Simulation summary

[HSE06] H4MnAs3NS6 (space group No. 146): lattice parameter a = 9.281 Å, length of lattice vector c = 11.36 Å, crystallographic density Dx = 2.882 g/cm³, average nearest-neighbour interatomic distance = 1.843 Å, shortest As–X distance (X in the first shell) = 2.177 Å, longest center-to-vertex distance in the As coordination polyhedron = 2.320 Å; vs expt.: a = 9.187, c = 10.854 Å (93 K, diffraction)
[r²SCAN] HgPb2S2Cl2 (space group No. 12): lattice parameter a = 14.20 Å, unit-cell parameter b = 4.220 Å, length of lattice vector c = 8.518 Å, crystallographic density Dx = 5.993 g/cm³, average nearest-neighbour interatomic distance = 2.677 Å, angle β between the conventional lattice vectors a and c = 125.5 degrees
[r²SCAN] ScGe2 (space group No. 63): lattice parameter a = 3.860 Å, unit-cell parameter b = 15.08 Å, length of lattice vector c = 3.789 Å, crystallographic density Dx = 5.727 g/cm³, average nearest-neighbour interatomic distance = 2.678 Å, shortest Sc–X distance (X in the first shell) = 2.797 Å
[HSE06] Li2Ba2SbBi (space group No. 187): lattice parameter a = 4.949 Å, length of lattice vector c = 9.195 Å, crystallographic density Dx = 5.272 g/cm³, average nearest-neighbour interatomic distance = 3.122 Å
[r²SCAN] MoCr2Ge (space group Ama2): lattice parameter a = 4.658 Å, unit-cell parameter b = 6.659 Å, length of lattice vector c = 6.670 Å, crystallographic density Dx = 8.751 g/cm³, average nearest-neighbour interatomic distance = 2.394 Å, shortest Mo–X distance (X in the first shell) = 2.337 Å
[HSE06] PbBPO5 (space group P3121), at 6 GPa: lattice parameter a = 6.807 Å, length of lattice vector c = 6.782 Å, crystallographic density Dx = 6.021 g/cm³, average nearest-neighbour interatomic distance = 1.600 Å, shortest O–X distance (X in the first shell) = 1.431 Å, longest center-to-vertex distance in the O coordination polyhedron = 1.567 Å; vs expt.: PbBPO5 (P3121) at ambient pressure: a = 6.851, c = 6.821 Å (diffraction)
[r²SCAN] Ta3TiSi2C6 (space group No. 156): lattice parameter a = 3.277 Å, length of lattice vector c = 16.44 Å, crystallographic density Dx = 7.811 g/cm³, average nearest-neighbour interatomic distance = 1.980 Å
[r²SCAN] SnMg7 (space group No. 225): lattice parameter a = 8.958 Å, crystallographic density Dx = 2.669 g/cm³, average nearest-neighbour interatomic distance = 3.167 Å, shortest Mg–X distance (X in the first shell) = 3.167 Å, longest center-to-vertex distance in the Mg coordination polyhedron = 3.167 Å
[r²SCAN] PdSr2RaO5 (space group No. 71), +0.8% uniaxial strain along [010]: lattice parameter a = 3.985 Å, unit-cell parameter b = 6.081 Å, length of lattice vector c = 11.69 Å, crystallographic density Dx = 6.887 g/cm³, average nearest-neighbour interatomic distance = 2.239 Å, shortest Ra–X distance (X in the first shell) = 2.986 Å
[r²SCAN] HfCoGe (space group Pnma): lattice parameter a = 6.446 Å, unit-cell parameter b = 3.887 Å, length of lattice vector c = 7.126 Å, crystallographic density Dx = 11.53 g/cm³, average nearest-neighbour interatomic distance = 2.487 Å, shortest Co–X distance (X in the first shell) = 2.374 Å
[r²SCAN] CoLaBa2O6 (space group No. 225): lattice parameter a = 8.366 Å, crystallographic density Dx = 6.449 g/cm³, average nearest-neighbour interatomic distance = 2.129 Å, shortest La–X distance (X in the first shell) = 2.321 Å, longest center-to-vertex distance in the La coordination polyhedron = 2.321 Å
[r²SCAN] HfGe2 (space group Cmcm): lattice parameter a = 3.781 Å, unit-cell parameter b = 15.03 Å, length of lattice vector c = 3.742 Å, crystallographic density Dx = 10.11 g/cm³, average nearest-neighbour interatomic distance = 2.665 Å, shortest Hf–X distance (X in the first shell) = 2.754 Å; vs expt.: a = 3.815, b = 15.004, c = 3.78 Å (diffraction, on the paper's own axes)
[GGA-PBEsol] Ni5Ir (space group No. 12), +1.6% uniaxial strain along [001]: lattice parameter a = 7.941 Å, unit-cell parameter b = 3.500 Å, length of lattice vector c = 5.086 Å, crystallographic density Dx = 12.07 g/cm³, average nearest-neighbour interatomic distance = 2.482 Å, shortest Ir–X distance (X in the first shell) = 2.500 Å
[GGA-PBEsol] Mn3Pd7 (space group C2/m), no spin: lattice parameter a = 13.77 Å, unit-cell parameter b = 3.684 Å, length of lattice vector c = 5.419 Å, crystallographic density Dx = 11.19 g/cm³, average nearest-neighbour interatomic distance = 2.520 Å
[r2SCAN+rVV10] ordered GeSe0.75Te0.25 (space group No. 6): lattice parameter a = 4.588 Å, unit-cell parameter b = 3.888 Å, length of lattice vector c = 11.15 Å, crystallographic density Dx = 5.469 g/cm³, average nearest-neighbour interatomic distance = 2.573 Å, angle β between the conventional lattice vectors a and c = 90.28 degrees
[r2SCAN+rVV10] CoI3 (space group No. 12), -0.8% uniaxial strain along [010]: lattice parameter a = 6.662 Å, unit-cell parameter b = 11.42 Å, length of lattice vector c = 6.821 Å, crystallographic density Dx = 5.905 g/cm³, average nearest-neighbour interatomic distance = 2.588 Å, shortest I–X distance (X in the first shell) = 2.586 Å
[r²SCAN] B11 TiAu (space group P4/nmm), -3% biaxial strain in the (110) plane: lattice parameter a = 3.311 Å, length of lattice vector c = 5.908 Å, crystallographic density Dx = 12.57 g/cm³, average nearest-neighbour interatomic distance = 2.644 Å, shortest Ti–X distance (X in the first shell) = 2.644 Å, longest center-to-vertex distance in the Ti coordination polyhedron = 3.311 Å; vs expt.: unstrained TiAu (P4/nmm): a = 3.335, c = 6.028 Å
[r²SCAN] FeCaOTe (space group No. 11), +2% biaxial strain in the (001) plane: lattice parameter a = 4.172 Å, unit-cell parameter b = 6.113 Å, length of lattice vector c = 6.972 Å, crystallographic density Dx = 4.688 g/cm³, average nearest-neighbour interatomic distance = 2.314 Å, shortest Ca–X distance (X in the first shell) = 2.353 Å
[r2SCAN+rVV10] NbMo2Se4Te2 (space group P3m1): lattice parameter a = 3.436 Å, length of lattice vector c = 20.66 Å, crystallographic density Dx = 6.727 g/cm³, average nearest-neighbour interatomic distance = 2.621 Å
[r²SCAN] Al3NiRu2 (space group No. 123), -1.6% uniaxial strain along [001]: lattice parameter a = 2.991 Å, length of lattice vector c = 8.542 Å, crystallographic density Dx = 7.427 g/cm³, average nearest-neighbour interatomic distance = 2.536 Å, shortest Al–X distance (X in the first shell) = 2.522 Å, longest center-to-vertex distance in the Al coordination polyhedron = 2.991 Å
[r²SCAN] SnHgCu2S2Se2 (space group No. 1), at 2 GPa: lattice parameter a = 6.858 Å, unit-cell parameter b = 6.906 Å, length of lattice vector c = 7.960 Å, crystallographic density Dx = 6.223 g/cm³, average nearest-neighbour interatomic distance = 2.358 Å, shortest Sn–X distance (X in the first shell) = 2.443 Å
[r²SCAN] Ru5NiSi6 (space group C2/m), +1% uniaxial strain along [010]: lattice parameter a = 12.20 Å, unit-cell parameter b = 4.157 Å, length of lattice vector c = 7.061 Å, crystallographic density Dx = 8.260 g/cm³, average nearest-neighbour interatomic distance = 2.477 Å, shortest Ni–X distance (X in the first shell) = 2.458 Å
[r²SCAN] HfSiO4 (space group I41/amd), +1.5% uniaxial strain along [110]: lattice parameter a = 6.577 Å, length of lattice vector c = 5.954 Å, crystallographic density Dx = 6.981 g/cm³, average nearest-neighbour interatomic distance = 1.706 Å, shortest Hf–X distance (X in the first shell) = 2.113 Å, longest center-to-vertex distance in the Hf coordination polyhedron = 2.256 Å; vs expt.: unstrained HfSiO4 (I41/amd): a = 6.581, c = 5.967 Å; unstrained HfSiO4 (tetragonal, I41/amd): density = 7 g/cm³ (298 K)
[HSE06] Na5HF4 (space group No. 12), +1% biaxial strain in the (010) plane: lattice parameter a = 11.06 Å, unit-cell parameter b = 3.284 Å, length of lattice vector c = 8.169 Å, crystallographic density Dx = 2.469 g/cm³, average nearest-neighbour interatomic distance = 2.330 Å, shortest Na–X distance (X in the first shell) = 2.319 Å